We ran HSE06 on Pb2(CO3)F2 (Cm) and found that its computed least direct gap is 4.85 eV.
When orthorhombic Y2TiO5 is calculated with HSE06, the electronic permittivity is 3.83, the lowest optical vibration at Γ is 88 cm⁻¹ and the highest vibration at Γ, with the longitudinal shift is 905 cm⁻¹.
We ran PBEsol on ZrGeAs (P4/nmm) and found that its phonon-limited resistivity at 300 K is 18.9 μΩ cm.
When Mo2P3 (P63/mmc) is calculated with r2SCAN, the net moment is 0.00 μB/atom.
We ran r²SCAN+rVV10, averaged at 300 K on Sr2CaMgSn2 (P-4m2) and found that its mean hole mass is 0.40 mₑ.
When LaB2C4 (Cmmm) is calculated with PBEsol, Reuss's bound at 300 K, the Reuss bulk modulus at 300 K by PBEsol is 124 GPa.
When α-quartz SiO2 is calculated with r2SCAN, the volume is 12.6 Å³/atom. In the lab, SiO2 (P3221) shows a volume of 12.58 Å³/atom (298 K, diffraction).
We ran PBE on KLi2As (Fm-3m) and found that its volume is 20.1 Å³/atom.
When CsNaPdP2 (Cmcm) is calculated with r²SCAN+rVV10, the volume is 27.2 Å³/atom.
When RbCl5 (I4/mmm) is calculated with r²SCAN, of the electrons alone, at long wavelengths, the birefringence is 0.556 and the refractive index is 1.676.
We ran r2SCAN on AgO (C2) and found that its net moment is 0.00 μB/atom.
We ran r2SCAN on RbSbTe2 (R-3m) and found that its energy of formation is -0.61 eV/atom.
When ZnIn2Te4 (I-42m) is calculated with HSE06, the computed least direct gap is 1.41 eV. In experiments on ZnIn2Te4 (phase not stated), the smallest direct gap is 1.9 eV (85 K, unpolarized, reflection).
We ran r2SCAN on PtSiS (P2_13) and found that its Debye mean of the sound speeds is 3.61 km/s, its highest sound speed in any direction is 6.14 km/s, its lowest sound speed in any direction is 2.95 km/s, its acoustic impedance of a polycrystal is 49.4 MRayl and its least lattice thermal conductivity at 300 K by Cahill's model is 0.93 W/(m K).
When Y2SiCl2 (P-3m1) is calculated with HSE06, the computed band gap is 0.28 eV.
When HfZr3 (Pm-3m) is calculated with isotropic Eliashberg theory in PBEsol, the superconducting temperature by isotropic Eliashberg theory is 10.9 K.